[DFT-PBEsol] V6As5P (space group P-62m): density = 6.811 g/cm³, mean distance to the nearest neighbour = 2.425 Å, lattice constant a = 5.560 Å, lattice constant c = 6.478 Å, mean distance from P to its 6 nearest neighbours = 2.394 Å, mean distance from As to its 6 nearest neighbours = 2.476 Å
[PBE+D3(BJ)] Ga₂SeS (space group P6₃mc), free-standing 2D crystal, 1L (remark: doubtful): ionization potential = 5.92 eV
[DFT-PBEsol] (001)-oriented W surface (space group Pm3̄n), film thickness 5.7 Å: work function = 4.24 eV [measured: W (Im-3m): work function 4.6 eV ((001) face, contact potential difference)]
[PBE+D3] zincblende GaSb (remark: doubtful): longitudinal speed of sound in a polycrystal = 4.070 km/s, transverse speed of sound in a polycrystal = 2.300 km/s, elastic Debye temperature = 245.3 K [measured: longitudinal speed of sound 4.3 km/s, transverse speed of sound 2.52 km/s, Debye temperature 266 K]
[r2SCAN+rVV10] TaWTe4 (space group P-6m2), neutral W vacancy, 24-atom cell, from the pure elements (remark: doubtful: it includes the strain energy of another functional's geometry): defect formation energy = 2.48 eV
[PW91] (112̄0)-oriented InGaPAs surface (space group P3m1), film thickness 6.1 Å (remark: doubtful: it includes the strain energy of another functional's geometry): surface energy = 0.56 J/m²
[DFT-PBE] YLuV₂O₈ (space group I4̄): mean electronic relative permittivity = 5.021, long-wavelength refractive index (mean over directions) = 2.241, birefringence (extraordinary less ordinary index) = -0.115
[SevenNet-0 (machine-learned potential)] (010)-oriented Cd₅SeTe₄ surface (space group R3m), film thickness 9.3 Å: surface energy = 0.16 J/m²
[DFT-PBEsol] orthorhombic LiMgN, neutral N vacancy, 24 atoms/cell: mean outward shift of the defect site's first shell of neighbours = 0.089 Å, largest shift of a host atom = 0.170 Å
[DFT (LDA)] InTe (space group P6₃/mmc), free-standing 2D crystal, 3-layer: electron affinity = 4.16 eV
[TPSS] BaSrBiNbO6 (space group I-4) (remark: doubtful: it includes the strain energy of another functional's geometry): energy of formation = -2.52 eV per atom
[DFT-PBEsol] spinel CdAl₂O₄ (space group Fd3̄m): calculated band gap = 2.71 eV
[DFT-PBEsol] Pb6SeTe5 (space group P-3m1), Sb substituting for Pb (site 3 of 3), 1 in 18: calculated widest gap near the Fermi level = 0.393 eV, calculated gap between filled and empty levels = 0.000 eV
[DFT-r2SCAN] Pd₃Pt₂NiGe₃ (space group Pm): density of states within about 0.4 eV of the Fermi level = 0.254 states/eV per atom
[PET-OMAD-S (machine-learned potential)] (100)-oriented NbTa surface (space group Cmmm), film thickness 9.8 Å: surface energy = 2.56 J/m²
[revPBE] Au2PTe3I2 (space group Pm), Se substituting for Te (site 3 of 3), under -1% of biaxial strain in the (001) plane (on the ordered crystal's own axes), 8.33% Se (remark: doubtful): density of states within about 0.4 eV of the Fermi level = 0.370 states/eV per atom
[DFT-PBE] A-La₂O₃, neutral interstitial La, 30-atom supercell, O-rich conditions: defect formation energy = 13.64 eV
[DFT (LDA)] (010)-oriented CrNb₂CN₂ surface (space group Imm2), film thickness 4.3 Å: density of states within about 0.2 eV of the Fermi level = 0.598 states/eV per atom, spin polarisation near the Fermi level = -4.79 %, largest spin moment on one atom = 2.300 μB
[DFT-PBE] CuInSSe (space group Cc): lowest optical phonon at the zone centre (negative if imaginary) = 61.11 cm⁻¹
[DFT-PBEsol] TiC (space group R3̄m), neutral interstitial C, C-rich chemical potentials, 32 atoms per supercell, biaxial ε_∥ = +3% in (111): defect formation energy = 2.39 eV
[DFT-PBE] GaAl₅As₆ (space group C2/m): volume = 18.8 Å³ per atom
[r2SCAN+rVV10] PbZnO₂ (space group P4mm), free-standing 2D crystal, 1L: mean distance to the nearest neighbour = 2.076 Å, height between the outermost atoms = 1.619 Å, lattice constant a = 3.917 Å
[r2SCAN+D4] (101̄0)-oriented wurtzite CdTe surface (space group P6₃mc), film thickness 16.2 Å: calculated smallest direct gap = 1.591 eV [measured: CdTe (wurtzite, P63mc): band gap 1.53 eV (nanostructure, micro-photoluminescence)]
[DFT (LDA)] (001)-oriented beta-Ga₂O₃ surface (space group C2/m), film thickness 22.3 Å: calculated smallest direct gap = 1.290 eV [measured: bulk Ga2O3 (β, C2/m): smallest direct gap 4.9 eV (ARPES)]
[DFT-PBE] ZrSnS₂Te₂, free-standing 2D crystal: density of states within about 0.4 eV of the Fermi level = 0.290 states/eV per atom
[rigid-ion Morse (force field)] (100)-oriented SnGeO₄ surface (space group Cmmm), film thickness 12.9 Å: surface energy = 2.10 J/m²
[MACE-MPA-0+D3(BJ) (machine-learned potential)] YGaN₂ (space group P4̄m2), neutral Y vacancy, 32-atom host supercell, chemical potentials taken from the elemental phases: defect formation energy = 7.29 eV
[DFT-PBE] (0001)-oriented NaMo₃Se₃ surface (space group P6₃/m), film thickness 8.9 Å: electron affinity = 4.43 eV
[DFT-PBEsol] (100)-oriented Li₂GeO₃ surface (space group Cmc2₁), film thickness 4.8 Å: ionization potential = 6.11 eV
[DFT-PBEsol] Sr3Sc2S6 (space group I4/mmm): hole mass (harmonic mean over directions) = 0.573 m_e
[DFT (LDA)] (0001)-oriented trigonal Te surface, film thickness 21.8 Å: calculated band gap = 0.00 eV [measured: bulk Te (P3121): band gap 0.33 eV (0 K)]
[DFT-r2SCAN] stishovite (SiO2) (space group P42/mnm): lattice constant a = 4.183 Å, lattice constant c = 2.673 Å [measured: a = 4.179, c = 2.665 Å (stishovite, 298 K, X-ray diffraction)]